DFT results

formula & space group & theory & atomic volume [Å3/atom] & lab value \\
\hline
Mg$_2$Hg$_3$CdO$_6$ & P1 & DFT (PBEsol) & 15 & - \\
ZrSSe & P2/m & r²SCAN+rVV10 & 24 & - \\
alpha-VIr & Cmmm & r²SCAN+SOC & 14 & volume 13.67 Å³/atom (diffraction) \\
HfCaSr$_5$O$_8$ & Immm & r2SCAN meta-GGA & 17 & - \\